## Na<sub>6</sub>MnAs<sub>3</sub>P (P6<sub>3</sub>mc, no. 186)
PBE results
volume: 24.4 Å³ per atom

## silica (SiO<sub>2</sub>) (P1, no. 1), -3.6% biaxial strain in the (001) plane
Vashishta (force field) results
volume: 16.0 Å³ per atom
experiment: unstrained SiO2 (P1): volume 14.74 Å³/atom (diffraction)

## NbSn<sub>3</sub>S<sub>8</sub> (Pm, no. 6)
LDA results
volume: 21.1 Å³ per atom

## RbKHg<sub>2</sub>F<sub>6</sub> (P4/mmm, no. 123)
PBEsol results
lattice constant a: 4.533 Å
lattice constant c: 9.066 Å
density: 5.702 g/cm³
mean distance to the nearest neighbour: 2.451 Å

## Nb2S3Se, sheet
PBE results
remark: doubtful
work function: 6.00 eV

## ordered Sc<sub>0.5</sub>In<sub>0.5</sub>N (P4/mmm, no. 123), +3.6% uniaxial strain along [110], other dimensions held
r2SCAN results
remark: without LO-TO splitting
highest zone-center phonon: 518 cm⁻¹

## InLiO (C2/m)
r2SCAN results
formation energy: -1.17 eV per atom

## tungsten digermanide (WGe<sub>2</sub>) (P6<sub>2</sub>22, no. 180)
LDA results
density of states within about 0.2 eV of the Fermi level: 0.290 states/eV per atom